Computed values

Compound	Space group	System	Method	Remark	Result	experimental value
ordered NbAs0.5P0.5	Cc, no. 9	+0.8% biaxial strain in the (001) plane	r²SCAN	-	lattice parameter a 9.686 Å; unit cell dimension b 9.686 Å; lattice constant c 6.238 Å; crystallographic density D_x 7.183 g cm⁻³; mean distance to the closest neighbouring atom 2.565 Å; min. Nb–1NN distance 2.545 Å	-
Al3NAs2	I-4m2, no. 119	-	PW91	-	V/N 18.5 Å3/atom	-
Ba2OBr2	Cmmm, no. 65	-	r²SCAN	doubtful: it includes the strain energy of another functional's geometry	formation energy from the elements -2.60 eV atom⁻¹	-
SnGe3Si2N8	Pm	+2.4% uniaxial strain along [100]	mBJ	doubtful	reciprocal of the direction-averaged inverse hole effective mass 1.998 m_0	-
ordered W0.25Mo0.75S2	Pmm2, no. 25	-	MACE-MPA-0+D3(BJ) (machine-learned potential)	-	frequency of the lowest Γ-point optical mode (negative values denote imaginary frequencies) 22.53 cm⁻¹	-
CaCu5-type LaNi5	-	-	PET-OMat-S (machine-learned potential)	-	V/N 14.2 Å3/atom	volume = 14.42 Å³/atom (diffraction)
SMoO6	P4212, no. 90	-	CHGNet 0.3.0 (machine-learned potential)	without LO-TO splitting	highest-frequency Γ mode without LO–TO splitting 1157 cm⁻¹	-
TiCrCo4 intermetallic	F-43m, no. 216	-	PW91	-	magnetic moment 1.34 μ_B/atom	-
Ga2TeSe	P3m1	-	rev-vdW-DF2	doubtful: the gap is so narrow that the bands may be inverted	reciprocal of the direction-averaged inverse hole effective mass 0.095 m_0	-
ordered Zr0.5Ti0.5O2	P2/c, no. 13	+1% biaxial strain in the (010) plane	rigid-ion Morse (force field)	-	strain-induced change in total energy 1.799 meV per atom; mean biaxial stress (tension positive) 2.262 GPa	-
RbLiTaNbO6	R3m, no. 160	-	revPBE	-	V/N 13.8 Å3/atom	-
Na2MgPbO4	I-4m2	at 3 GPa	HSE03	-	computed band gap 2.23 eV	-
Ga6InAs3Sb4	R3m	-	PET-OMat-S (machine-learned potential)	-	bulk elastic modulus 46 GPa	-
Sn2CdS3	P-3m1	-	SevenNet-l3i5 (machine-learned potential)	-	V/N 23.6 Å3/atom	-
YSc4In2N7 (yttrium scandium indium nitride)	R3m, no. 160	-	GGA-PBEsol	-	computed lowest direct bandgap 1.297 eV	-
Li2AuBi	F-43m	-	GGA-PBEsol	without LO-TO splitting	highest-frequency Γ mode without LO–TO splitting 290 cm⁻¹	-
IrCoNiAl3 intermetallic	P3m1, no. 156	-	SCAN	-	near-Fermi-level density of states (DOS, window half-width ≈ 0.2 eV) 0.279 states/eV per atom; spin polarisation near the Fermi level 43.90 %; maximum site-projected spin moment 1.255 Bohr magnetons	-
Cd5Zn3Te8	Cm	-	PBE+D3	-	reciprocal of the direction-averaged inverse hole effective mass 0.190 m_0	-
Cr2CO	P-6m2	-	MS2	doubtful: it includes the strain energy of another functional's geometry	formation energy from the elements -0.50 eV atom⁻¹	-
Al6P2AsSb3	Pmm2, no. 25	-	RPBE	-	computed band gap 0.94 eV	-
SnMoTe4	-	sheet	GGA-PBEsol	-	near-Fermi-level density of states (DOS, window half-width ≈ 0.2 eV) 0.574 states/eV per atom	-
In3AlPAs3	R3m, no. 160	+0.75% biaxial strain in the (0001) plane	LDA	-	lattice strain perpendicular to the (0001) planes -0.448 %	-
TaNbSe5 (tantalum niobium selenide)	Pmm2, no. 25	-	GGA-PBEsol	-	crystallographic density D_x 5.141 g cm⁻³; mean distance to the closest neighbouring atom 2.381 Å; lattice parameter a 4.747 Å; unit cell dimension b 15.29 Å; lattice constant c 5.951 Å; mean radius of the first coordination shell around the selenium site 2.605 Å	-
rock-salt YS	Fm-3m	-	GGA-PBEsol	-	near-Fermi-level density of states (DOS, window half-width ≈ 0.2 eV) 0.442 states/eV per atom; average Fermi velocity 8.956 10⁵ m/s; melting point 2542 K	melting point = 2333 K (quoted from Samsonov's handbook)